DFT results

At the hybrid DFT (HSE06) level, Heusler ScCo2Sn shows an average DOS within approximately ±0.4 eV of the Fermi level of 0.612 states/eV per atom, a spin polarization ratio near the Fermi energy of -51.16 % and a largest on-site spin moment of 1.519 μB. As measured, it has an ordered moment of 0.55 μB (for Co, magnetization at 5 K).